{"formula": "VMnSe5", "sg": "P21/m, No. 11", "xc": "r²SCAN+rVV10", "V/N [Å3/atom]": 21.5}
{"formula": "Rh5Mn", "sg": "P-3m1, No. 164", "xc": "PBEsol", "V/N [Å3/atom]": 13.1}
{"formula": "BaCaScTiO6", "sg": "F-43m, No. 216", "xc": "r2SCAN", "V/N [Å3/atom]": 13.0}
{"formula": "Fr4HgP2", "sg": "R-3m, No. 166", "xc": "r²SCAN+SOC", "V/N [Å3/atom]": 47.1}
{"formula": "LiCo2IO6", "sg": "R3, No. 146", "case": "-0.75% biaxial strain in the (10-10) plane", "xc": "CHGNet 0.3.0 (machine-learned potential)", "remark": "doubtful: the cells may differ in a second way, such as a distortion that only some of them made, so their differences needn't come from the stated change", "V/N [Å3/atom]": 10.3}
{"formula": "K5AgO2Se", "sg": "P4/mmm, No. 123", "case": "-2% uniaxial strain along [001]", "xc": "r2SCAN", "V/N [Å3/atom]": 28.1}
{"formula": "Ga7AlSe5S3", "sg": "P3m1, No. 156", "case": "at 2 GPa", "xc": "HSE06+D3", "V/N [Å3/atom]": 22.4}
{"formula": "Ga3AlPAs3", "sg": "P3m1, No. 156", "case": "+1% biaxial strain in the (10-10) plane", "xc": "r2SCAN", "V/N [Å3/atom]": 22.5}
{"formula": "Ag9Cu", "sg": "P4/m, No. 83", "xc": "r2SCAN", "V/N [Å3/atom]": 16.8}
{"formula": "V3Cr2", "sg": "R-3m", "xc": "PBEsol", "V/N [Å3/atom]": 12.1}
{"formula": "V3Cr5", "sg": "P4/mmm", "xc": "r2SCAN", "V/N [Å3/atom]": 11.9}
{"formula": "TiSnS2Se2", "sg": "P-3m1", "xc": "r²SCAN+rVV10", "V/N [Å3/atom]": 22.7}
{"formula": "VRh3", "sg": "Pm-3m, No. 221", "case": "-0.8% biaxial strain in the (001) plane", "xc": "r²SCAN+rVV10", "V/N [Å3/atom]": 13.3, "lab value": "unstrained VRh3 (Pm-3m): volume 13.66 Å³/atom (diffraction)"}
{"formula": "Ga3BP4", "sg": "P-4m2, No. 115", "case": "P-4m2 order", "xc": "GFN1-xTB (tight binding)", "V/N [Å3/atom]": 19.8}
{"formula": "Cs5HF4", "sg": "C2/m, No. 12", "xc": "r2SCAN", "V/N [Å3/atom]": 28.0}
{"formula": "Hg2CdSn2S5", "sg": "R3m", "xc": "r2SCAN", "V/N [Å3/atom]": 22.2}
{"formula": "In2AlPAs2", "sg": "P-3m1, No. 164", "xc": "r2SCAN", "V/N [Å3/atom]": 20.7}
{"formula": "Heusler UNi2In", "case": "+3.6% biaxial strain in the (001) plane", "xc": "HISS", "V/N [Å3/atom]": 18.0}
{"formula": "RuCo2GeSi2", "sg": "Amm2, No. 38", "xc": "SevenNet-0 (machine-learned potential)", "V/N [Å3/atom]": 12.0}
{"formula": "WRu3IrSi5", "sg": "P4mm", "xc": "r2SCAN", "V/N [Å3/atom]": 12.9}
{"formula": "C54 RuAl2", "case": "-2% biaxial strain in the (001) plane", "xc": "r2SCAN", "V/N [Å3/atom]": 13.3}
{"formula": "LiMnSb", "sg": "P4/nmm", "xc": "PBEsol", "remark": "not the ground state", "V/N [Å3/atom]": 20.8}
{"formula": "barium rhodate (BaRhO3)", "sg": "P63/mmc, No. 194", "xc": "r2SCAN", "V/N [Å3/atom]": 14.3}
{"formula": "HgZnSn2Sb4", "sg": "Ama2", "xc": "r2SCAN", "V/N [Å3/atom]": 33.4}